{"compound": "GeBiTe3", "space_group": "R-3", "method": "optB88-vdW", "calculated lowest direct band-gap energy E_dir [eV]": 0.158}
{"compound": "2H-ZnSe", "method": "HSE06", "calculated lowest direct band-gap energy E_dir [eV]": 2.558, "observed": "band gap 2.87 eV (single crystal, 15 K, optical transmission)"}
{"compound": "VNO2F6", "space_group": "Cmmm", "system": "at 2 GPa", "method": "LDA", "calculated lowest direct band-gap energy E_dir [eV]": 3.198}
{"compound": "Ga3BN3P", "space_group": "No. 156", "method": "WC", "calculated lowest direct band-gap energy E_dir [eV]": 0.369}
{"compound": "GaAlSe2", "space_group": "No. 187", "system": "same cell size and shape as GaAlTe2", "method": "HSE06+D3", "calculated lowest direct band-gap energy E_dir [eV]": 0.994}
{"compound": "Ca2SeF2", "space_group": "No. 139", "method": "PBEsol", "calculated lowest direct band-gap energy E_dir [eV]": 2.974}
{"compound": "rhombohedral perovskite LaAlO3", "system": "+2.4% uniaxial deformation along [1-100], cell otherwise fixed", "method": "r2SCAN50+SOC", "calculated lowest direct band-gap energy E_dir [eV]": 8.388, "observed": "unstrained LaAlO3 (R-3c): band gap 5.6 eV (single crystal, optical measurement)"}
{"compound": "MgPo", "space_group": "No. 216", "method": "HSE06", "calculated lowest direct band-gap energy E_dir [eV]": 1.825, "hole effective mass (harmonic mean over directions) [m0]": 0.276, "isotropic shear modulus μ (Hill approximation) [GPa]": 11.32, "Hill-averaged Young's modulus [GPa]": 30.36, "elastic stiffness constant C11 [GPa]": 41.22, "elastic stiffness constant C12 [GPa]": 27.25}
{"compound": "YCd2SbO6", "space_group": "No. 146", "system": "same cell size and shape as YCd2AsO6", "method": "HSE06", "calculated lowest direct band-gap energy E_dir [eV]": 4.011}
{"compound": "Cs2LaBiS4", "space_group": "P2/m", "system": "on the lattice of Cs2LaBiSe4", "method": "TPSSh", "calculated lowest direct band-gap energy E_dir [eV]": 2.675}
{"compound": "Cd3HgS3Te", "space_group": "Pmm2", "method": "r2SCANh", "calculated lowest direct band-gap energy E_dir [eV]": 0.956}
{"compound": "RaTiO3", "space_group": "No. 221", "method": "HSE06", "calculated lowest direct band-gap energy E_dir [eV]": 3.019, "hole effective mass (harmonic mean over directions) [m0]": 0.555}
{"compound": "Be3MgS3Se", "space_group": "No. 156", "method": "HSE06", "calculated lowest direct band-gap energy E_dir [eV]": 4.474}
{"compound": "Ga3Al3TeSe2S3", "space_group": "P31m", "method": "rVV10", "calculated lowest direct band-gap energy E_dir [eV]": 1.123}
{"compound": "Ba2GaVO6", "space_group": "No. 225", "system": "same cell size and shape as Ba2GaTaO6", "method": "LDA", "calculated lowest direct band-gap energy E_dir [eV]": 1.504}
{"compound": "BiSbTe3", "space_group": "No. 10", "system": "at p = 1 GPa", "method": "r2SCAN+D3(BJ)", "calculated lowest direct band-gap energy E_dir [eV]": 0.380}
{"compound": "Ca3MgPSbI2", "space_group": "Pm", "method": "r2SCAN+rVV10", "calculated lowest direct band-gap energy E_dir [eV]": 1.084}
{"compound": "Cd2In3AlO8", "space_group": "No. 166", "method": "GW (G₀W₀@r2SCAN)", "calculated lowest direct band-gap energy E_dir [eV]": 2.671}
{"compound": "2H-ZnS", "system": "-2.4% uniaxial deformation along [11-20], cell otherwise fixed", "method": "HSE06", "calculated lowest direct band-gap energy E_dir [eV]": 3.318, "observed": "unstrained ZnS (2H, P63mc): band gap 3.91 eV (2 K, gap at Gamma)"}
{"compound": "tetragonal SiS2", "space_group": "I-42d", "system": "+0.5% uniaxial strain along [100]", "method": "HSE06", "calculated lowest direct band-gap energy E_dir [eV]": 4.366}
{"compound": "Ca2LaNbO6", "space_group": "No. 146", "method": "RS-DDH", "calculated lowest direct band-gap energy E_dir [eV]": 6.108}
{"compound": "Zr2Pt2GaSb", "space_group": "No. 122", "system": "ε_[110] = +0.8%, uniaxial", "method": "TM", "calculated lowest direct band-gap energy E_dir [eV]": 0.965}
{"compound": "Ba2AlNbO6", "space_group": "No. 225", "system": "same cell size and shape as Ba2AlBiO6", "method": "HSEsol", "calculated lowest direct band-gap energy E_dir [eV]": 4.534}
{"compound": "MgBe2Se3", "space_group": "No. 9", "system": "same cell size and shape as MgBe2S3", "method": "PBEsol", "calculated lowest direct band-gap energy E_dir [eV]": 2.434}